Calculated properties

[DFT-PBE] InGaSeTe (Fmmm), +1.2% uniaxial strain along [100] (remark: doubtful): lattice constant b = 11.71 Å
[MACE-MPA-0 (machine-learned potential)] Mg2Pb4S5Se (P3m1): volume = 32.1 Å³ per atom
[DFT-PBEsol] Ge3Si (C2/m), -1.6% biaxial strain in the (100) plane: lowest optical phonon at the zone centre (negative if imaginary) = 74.71 cm⁻¹
[DFT-PBE] ZrO2 (P42/nmc), +2.4% biaxial strain in the (001) plane: volume = 12.0 Å³ per atom [observed: unstrained ZrO2 (P42/nmc): volume = 11.13 Å³/atom (diffraction)]